First-principles data

With RPA@r²SCAN, we obtain for TaZrVN<sub>3</sub> (space group P-6, #174) an energy of formation of -1.15 eV/atom.
Calculations on ordered Cd<sub>0.8</sub>Zn<sub>0.2</sub>S (space group I-4m2, #119) with HSE06 hybrid DFT yield a calculated smallest direct gap of 2.268 eV.
As measured, TiN (Fm-3m) has a volume of 9.51 Å³/atom (diffraction). With HSE06 hybrid DFT, we obtain for titanium mononitride (TiN) a volume of 9.3 Å³/atom.
Calculations on rock-salt ZrN (space group Fm-3m) (+4.5% shear strain between [001] and [110]) with HISS yield a density of states within about 0.2 eV of the Fermi level of 0.260 states/eV per atom, a mean Fermi velocity of 12.34 10⁵ m/s and a shear stress of 6.191 GPa.
Calculations on Y2InBiO7 (space group Ama2) with r2SCAN meta-GGA yield a lowest optical phonon at the zone centre (negative if imaginary) of 74.82 cm⁻¹, a mean electronic relative permittivity of 4.649 and a long-wavelength refractive index (mean over directions) of 2.156.
Calculations on ordered Sn<sub>0.375</sub>Ge<sub>0.625</sub> (space group Cm, #8) (+1% biaxial strain in the (001) plane) with r2SCAN meta-GGA yield a density of states within about 0.2 eV of the Fermi level of 0.043 states/eV per atom, an energy relative to the unstrained cell of 1.941 meV/atom and a mean in-plane stress, positive in tension of 1.118 GPa.
With DFT (PBEsol), we obtain for WRu<sub>4</sub>Al<sub>3</sub> (space group I4/mmm, #139) (-2.25% uniaxial strain along [100], other dimensions held) a lowest optical phonon at the zone centre (negative if imaginary) of 135.3 cm⁻¹.
With PET-OMAD-S (machine-learned potential), we obtain for YLuNbAsO8 (space group I-4m2) a lowest optical phonon at the zone centre (negative if imaginary) of 82.32 cm⁻¹.
Calculations on HfWTi<sub>2</sub>Si<sub>4</sub> (space group Pm, #6) with r2SCAN meta-GGA yield an energy of formation of -0.58 eV/atom.
Calculations on Hg3Al3S3I2Br (space group P31m) with optB88-vdW yield a mean electron mass of 0.25 m_e.
Measurements on unstrained GaP (zinc blende, F-43m) find a highest zone-centre phonon of 367 cm⁻¹ (Raman spectroscopy). With r2SCAN meta-GGA, we obtain for wurtzite gallium(III) phosphide (+1.5% biaxial strain in the (11-20) plane, other dimensions held) (remark: without LO-TO splitting) a top optical phonon of 358 cm-1.
With WC, we obtain for CaMgSe<sub>2</sub> (space group R3m, #160) (remark: doubtful: it includes the strain energy of another functional's geometry) an energy relative to the R-3m structure of 71.12 meV/atom.
With DFT-LDA, we obtain for KRbCdFCl<sub>3</sub> (space group Imm2, #44) a hole mass (harmonic mean over directions) of 1.037 m_e.
Calculations on ScTiP<sub>2</sub> (space group P4/mmm, #123) with r2SCAN meta-GGA yield a phonon-limited resistivity at 300 K of 33.9 μΩ cm.
Calculations on InGa3Te2S2 (space group P3m1) (at 1.5 GPa) with vdW-DF3-opt1 yield a lowest optical phonon at the zone centre (negative if imaginary) of 25.66 cm⁻¹.
Calculations on D022 NbPd<sub>3</sub> (space group I4/mmm, #139) (-1.5% biaxial strain in the (110) plane) with r2SCAN meta-GGA yield a density of states within about 0.2 eV of the Fermi level of 0.446 states/eV per atom, a mean Fermi velocity of 4.777 10⁵ m/s, an energy relative to the unstrained cell of 8.485 meV/atom and a mean in-plane stress, positive in tension of -6.013 GPa.